In experiments on unstrained WSe2 (P63/mmc), the band gap is 1.23 eV. HSE06 gives 2H-WSe2 (with +0.8% equibiaxial strain applied parallel to (0001)) a computed largest Eg near the Fermi energy of 1.378 eV and a computed E_LUMO − E_HOMO of 1.378 eV. WC gives the (10-10) facet of Hf2ZrC3 (hafnium zirconium carbide) (P-3m1, trigonal) (11.3 Å thick) (remark: doubtful: it includes the strain energy of another functional's geometry) a surface energy per unit area of 4.28 J/m2. LDA predicts that GeIn3SbSe7 (P3m1, trigonal) has a computed E_LUMO − E_HOMO of 0.069 eV. PBEsol predicts that TiNb2TaSi4 (titanium niobium tantalum silicide) (Pmm2, orthorhombic) has a N(E) within ~0.4 eV of EF of 0.500 states/eV per atom. PBE predicts that a lead atom occupying a tin lattice site (PbSn) (next to 4 Au and 2 Cu) in intermetallic AuCuSnBi (Pmm2, orthorhombic) (25% Pb doping) has a unit-cell edge length a of 4.405 Å, a cell parameter along the b axis of 5.483 Å, a c of 7.747 Å, an average distance from the impurity site to the 6 nearest atoms of 2.974 Å and a change in average atomic volume of 1.238 %. SCAN gives the (001) facet of scheelite-type NaO4I (I4_1/a, tetragonal) (11.7 Å thick) a conduction band minimum below the vacuum level of 6.06 eV. r2SCAN gives Ge substituting for As (next to 3 Ga and 3 Ti) in Ti2GaAs3 (P-6m2) (1 in 12) a substitution energy E_sub of 0.52 eV. r2SCAN predicts that the (110) facet of intermetallic FePtNi2 (Pmmm, orthorhombic) (4.2 Å thick) (remark: doubtful: it includes the strain energy of another functional's geometry) has a surface energy per unit area of 1.85 J/m2. PBE predicts that the (010) facet of intermetallic CoAgCu (P2_1/m, monoclinic) (5.4 Å thick) has a mean NN distance of 2.445 Å, a film thickness (nucleus to nucleus) of 4.340 Å and a minimum interatomic distance of 2.239 Å. revPBE predicts that a (11-20) thin film of intermetallic SrLa (roughly 12 Å in thickness, outermost Sr sites occupied by Ca) has a N(E) within ~0.2 eV of EF of 1.845 states/eV per atom. PBE predicts that beta-LiPb has a N(E) within ~0.2 eV of EF of 0.341 states/eV per atom and a Fermi-surface average of vF of 14.00 10⁵ m/s. PBEsol gives a (110) thin film of intermetallic NiAl (roughly 8 Å in thickness, outermost Al sites occupied by Pt) a mean NN distance of 2.454 Å, a thickness between the outermost atoms of 6.423 Å and a distance from a substituted site to the nearest host atom in the film of 2.493 Å. LAK predicts that SiSn (F-43m) has a computed Eg of 1.13 eV. Measurements on VMn2Al (Fm-3m) find a = 5.897 Å (L2_1 Heusler, polycrystal, 298 K, annealed, X-ray diffraction). PBEsol predicts that Heusler VMn2Al (remark: doubtful) has a unit-cell edge length a of 5.740 Å. PBE predicts that the (110) facet of intermetallic LiZn (Pm-3m, cubic) (12.9 Å thick) has a computed Eg of 0.00 eV. PET-OMat-S (machine-learned potential) predicts that neutral carbon on the nitrogen site (CN) in Hf5CN4 (I4/m, tetragonal) (30 atoms per supercell, pure elements as reference) has a formation energy E_f of 1.34 eV. r2SCAN gives the (110) surface of Hf2ZrCN2 (I4mm) (9.1 Å film) a mean NN distance of 2.188 Å, a film thickness (nucleus to nucleus) of 7.011 Å and a minimum interatomic distance of 2.078 Å. rev-vdW-DF2 predicts that Hf3Zr2N5 (hafnium zirconium nitride) (R-3m, rhombohedral) has a N(E) within ~0.4 eV of EF of 0.315 states/eV per atom. HSE06@PBE gives the (010) facet of GaAl4Sb5 (gallium aluminum antimonide) (Imm2, orthorhombic) (10.9 Å thick) an ionisation energy of 5.05 eV. HSE06@PBE gives the (110) facet of Pb5Se4Te (C2/m, monoclinic) (8.2 Å thick) a computed Eg of 1.36 eV. HSE03 gives Al3InAs4 (aluminum indium arsenide) (P-43m, cubic) (remark: doubtful: it includes the strain energy of another functional's geometry) a ΔH_mix relative to InAs (F-43m) and AlAs (F-43m) of 11.05 meV atom⁻¹. GW (G0W0 from PBE) gives AlGa3P4 (aluminum gallium phosphide) (P-43m, cubic) a computed Eg of 2.06 eV. r2SCAN+rVV10 gives the (11-20) surface of Ga2In3As5 (R3m) (8.4 Å film) (remark: doubtful: it includes the strain energy of another functional's geometry) a surface energy per unit area of 0.67 J/m2. HSE06@PBE predicts that the (11-20) surface of Al2PAs (P3m1) (5.9 Å film) has an ionisation energy of 6.01 eV. In the lab, TlGaSe2 (I4/mcm) shows a density of 6.72 g/cm³ (TlSe type, high-pressure form II, directly measured density) and a = 8.053, c = 6.417 Å (TlSe type, high-pressure form II, X-ray diffraction). PBE predicts that TlGaSe2 (thallium gallium selenide) (I4/mcm, tetragonal) has a density of 6.497 g/cm³, a mean NN distance of 2.668 Å, a unit-cell edge length a of 8.224 Å, a c of 6.531 Å and an average distance from Ga to its 4 nearest neighbors of 2.470 Å. PBE predicts that Sr7Mg (P-6m2) has an atomic volume of 50.4 Å³ per atom. rev-vdW-DF2 predicts that GeSb2SeTe3 (R3m, rhombohedral) (remark: doubtful: the gap is so narrow that the bands may be inverted) has a directionally averaged hole effective mass (harmonic mean) of 0.101 m0. PBE predicts that a nitrogen atom occupying an oxygen lattice site (NO) (site 2 of 3) in ZrTi3O8 (zirconium titanium oxide) (C222, orthorhombic) (1-in-24 replacement) has a unit-cell edge length a of 5.458 Å, a cell parameter along the b axis of 10.02 Å, a c of 5.471 Å, an average distance from the impurity site to the 3 nearest atoms of 2.079 Å and a change in average atomic volume of 0.373 %. r2SCAN+D3(BJ)-ATM predicts that Sc2AlN3 (scandium aluminum nitride) (P2_1/m, monoclinic) (remark: doubtful) has a mean high-frequency relative permittivity of 7.962. PBEsol predicts that a neutral Sn vacancy in SnSi5 (I-4m2) (30-atom cell) has an average outward displacement of the defect's nearest neighbors of -0.502 Å and a largest host-atom relaxation distance of 0.635 Å. When the (110) surface of InSb (F-43m) is measured, the ionisation energy is 4.77 eV (single crystal, (110) face, photoelectric threshold). PBE+D3(BJ) gives the (110) facet of zinc-blende InSb (14.1 Å thick) an ionisation energy of 4.52 eV. PBE gives intermetallic Mo3W3CoIr (R3, rhombohedral) a formation energy per atom of 0.02 eV atom⁻¹.